Calculated properties

1. trigonal KCo2O4H (space group #164): DFT-r2SCAN volume 9.2 Å3/atom
2. tetragonal BiPtCl (space group #129): r²SCAN+rVV10 ρ_calc 10.69 g/cm³, E_hull (compound itself excluded from the hull) 82 meV atom⁻¹, cohesive energy E_c 3.91 eV per atom, density of states at the Fermi energy 0.35 per eV per atom
3. orthorhombic KAlF4 (space group #46): DFT-r2SCAN volume 13.7 Å3/atom; vs expt.: KAlF4 (P4/mbm): volume 13.06 Å³/atom (diffraction)
4. rock salt LuS (space group #225): DFT-r2SCAN volume 19.3 Å3/atom; vs expt.: volume 18.82 Å³/atom (diffraction)
5. hexagonal CaCuP (space group #194): a calculation of effective masses (r²SCAN on HSE06's structure, without spin-orbit coupling) hole effective mass in the lightest direction 0.16 mₑ, maximum eigenvalue of the hole effective-mass tensor 0.90 mₑ, splitting between the top two valence bands at the VBM 0.00 eV, minimum CB to CB+1 separation ΔE_min around the CBM 0.04 eV, smallest energy separation to the next band among states near the valence band maximum 0.00 eV; vs expt.: CaCuP (P63/mmc): hole mass 0.44 m_e (film)
6. cubic Rh2HgSn (space group #225): DFT-PBEsol formation enthalpy -0.22 eV per atom
7. trigonal ThZr(CN2)N2 (space group #164): DFT-r2SCAN formation enthalpy -1.29 eV per atom
8. KNaSn2O3 (space group Cm): PBEsol, at 0 K, by one route spontaneous polarisation 8.8 μC/cm2
9. orthorhombic CsLiThTe3 (space group #63): DFT-HSE06 calculated E_gap 2.38 eV
10. tetragonal TiAl2Si (space group #119): DFT-r2SCAN ρ_calc 3.70 g/cm³, cohesive energy E_c 4.55 eV per atom, density of states at the Fermi energy 0.222 per eV per atom
11. Be2SiSe4 (space group I-4): DFT-r2SCAN volume 20.1 Å3/atom
12. CaIrN (space group P4/mmm): r²SCAN+rVV10, for the best-conducting or the mean polarisation energy ħω_pl of the lowest plasma resonance (highest-conductivity or mean polarisation) 4.94 eV
13. cubic BiRhTe (space group #198): rev-vdW-DF2 ρ_calc 10.29 g/cm³, E_hull (compound itself excluded from the hull) -63 meV atom⁻¹; vs expt.: BiRhTe (pyrite type): density 10.61 g/cm³ (298 K, X-ray density)
14. cubic ZrTaTc2 (space group #225): anisotropic Eliashberg theory in r²SCAN anisotropic Eliashberg T_c (r2SCAN) 1.2 K
15. orthorhombic TlCuTe (space group #62), temperature: 300: scattering in proportion to the density of states in r²SCAN with spin-orbit coupling undoped Seebeck coefficient at room temperature (scattering rate proportional to the DOS) -236 μV K⁻¹
16. ZnGeP2O7 (space group P3): DFT-r2SCAN magnetic moment 0.00 Bohr magnetons per atom
17. orthorhombic KGe (space group #63): DFT-r2SCAN ρ_calc 2.81 g/cm³, cohesive energy E_c 2.55 eV per atom, density of states at the Fermi energy 0.398 per eV per atom; vs expt.: KGe (cubic, P-43n): density 2.78 g/cm³
18. orthorhombic MoRuP (space group #62): DFT-r2SCAN magnetic moment 0.00 Bohr magnetons per atom
19. cubic TlCdF3 (space group #221): DFT-r2SCAN (remark: without LO-TO splitting) highest phonon wavenumber at q = 0 (without LO–TO splitting) 425 cm^-1
20. orthorhombic SiAsH (space group #36): a calculation of effective masses (r²SCAN on HSE06+D3's structure, without spin-orbit coupling) average hole effective mass 1.17 mₑ, conduction-band density of states effective mass 0.74 mₑ, minimum directional electron effective mass 0.15 mₑ, maximum directional electron effective mass 1.50 mₑ, CB to CB+1 separation ΔE at the CBM k-point 1.00 eV, m*_DOS,h 2.47 mₑ
21. hexagonal NaZnP (space group #194): DFT-PBEsol volume 19.7 Å3/atom
22. triclinic AgIn2Te3I (space group #1): r²SCAN+rVV10 magnetic moment 0.00 Bohr magnetons per atom
23. orthorhombic ScThS3 (space group #63): r²SCAN+rVV10 volume 21.2 Å3/atom
24. monoclinic Hg3TaOF5 (space group #8): r²SCAN+rVV10 ρ_calc 9.23 g/cm³, E_hull (compound itself excluded from the hull) 46 meV atom⁻¹, cohesive energy E_c 3.99 eV per atom, density of states at the Fermi energy 0.10 per eV per atom